1. LaZrNO2 (No. 51): r2SCAN mean atomic volume 14 Å3/atom
2. WTlF6 (No. 148): PBEsol mean atomic volume 24 Å3/atom
3. CuInSn2O6 (No. 146), uniaxial strain ε = -1% along [11-20]: r2SCAN mean atomic volume 12 Å3/atom
4. TiCr2VC2 (No. 194): PBEsol mean atomic volume 10 Å3/atom
5. AlHf2NbO8 (No. 119): PBEsol mean atomic volume 12 Å3/atom
6. TaCo2 (No. 227), +0.75% biaxial strain parallel to (001): r2SCAN (remark: doubtful) mean atomic volume 13 Å3/atom; vs expt.: unstrained TaCo2 (Fd-3m): volume = 12.59 Å³/atom (diffraction)
7. Ba2V2O5 (P4/mmm): PBEsol mean atomic volume 13 Å3/atom
8. MgZn8 (I4/mmm): PET-OMAD-S (machine-learned potential) mean atomic volume 15 Å3/atom
9. InNi4 (No. 71), ferromagnetic (010) sheets with alternating magnetization: r2SCAN mean atomic volume 12 Å3/atom
10. Ba2HfOS3 (No. 71), +0.5% biaxial strain parallel to (001): PBEsol mean atomic volume 24 Å3/atom
11. MgZrPdCd (No. 216): PET-OMat-S (machine-learned potential) mean atomic volume 19 Å3/atom
12. Sc4Ni (No. 87): PBEsol mean atomic volume 20 Å3/atom
13. Ti5TaRu6 (No. 65), -2% biaxial strain parallel to (100): r2SCAN mean atomic volume 14 Å3/atom
14. CoAl4Cu3 (No. 156): PET-OMat-S (machine-learned potential) mean atomic volume 13 Å3/atom
15. CsRbIrCl4Br2 (No. 119), +2.4% biaxial strain parallel to (001): MACE-MPA-0 (machine-learned potential) mean atomic volume 34 Å3/atom
16. half-Heusler ZrIrAs (F-43m): PBEsol mean atomic volume 19 Å3/atom
17. monoclinic Cu2GeS3 (Cc), -1% biaxial strain in the (100) plane: r2SCAN mean atomic volume 18 Å3/atom
18. Co7Cu (No. 225): EAM (force field) mean atomic volume 11 Å3/atom
19. LaTlInSbSe4 (No. 10): r²SCAN0 mean atomic volume 30 Å3/atom
20. Ba2TlNbO6 (I4/m): MACE-MPA-0+D3(BJ) (machine-learned potential) mean atomic volume 15 Å3/atom
21. NaCdI3 (No. 148), -2% biaxial strain parallel to (0001): PET-OMat-S (machine-learned potential) mean atomic volume 37 Å3/atom
22. Y2Zn17 (R-3m), +2.4% biaxial strain in the (0001) plane: optB86b-vdW mean atomic volume 16 Å3/atom; vs expt.: unstrained Y2Zn17 (R-3m): volume = 16.07 Å³/atom (diffraction)
23. Pd5Ag2As (No. 139): MACE-MPA-0 (machine-learned potential) (remark: doubtful: it relaxed to a cell whose proportions differ from the given one's by over 8%) mean atomic volume 16 Å3/atom
24. Al6S2OSe6 (No. 44): SevenNet-0 (machine-learned potential) mean atomic volume 24 Å3/atom